Simulation summary

Compound, Symmetry, Case, Method, Atomic volume [Å³ per atom], experiment
SrCu₂As₂, No. 139, -, r²SCAN, 19, -
Rb₂KTaSe₄, No. 121, -, r²SCAN, 35, -
tetragonal RbCrF₃ perovskite, -, -, r2SCAN+U, 15, -
ScCrO₃ (scandium chromite), No. 62, -, GGA-PBE, 10, -
MnTcO₃, No. 15, -, r2SCAN+U, 12, -
Ge₂C₈F₇, No. 1, no spin, r2SCAN+rVV10, 12, -
CsAuTe, No. 63, -, r²SCAN, 43, CsAuTe (Pmma): volume 39.55 Å³/atom (diffraction)
Ta4NiSi, P4/mcc, -, r²SCAN, 16, -
Cs₃LaF₆, No. 14, -, GGA-PBE, 27, -
VTcOF₅, No. 13, -, r2SCAN+U, 13, -
As₂O₃ (diarsenic trioxide), No. 164, -, GGA-PBE, 12, As2O3 (P21/c): volume 15.41 Å³/atom (diffraction)
fergusonite LaNbO4, C2/c, -, GGA-PBEsol, 14, volume 13.95 Å³/atom (diffraction)
WOs, Pm-3m, no spin, r²SCAN, 15, -
K3Eu2TaO6, C2/m, -, GGA-PBE, 16, -
Ba₅(O₂)₄(OH)₂, No. 1, -, r²SCAN, 16, -
LaAuZnGe, Amm2, -, r²SCAN, 22, -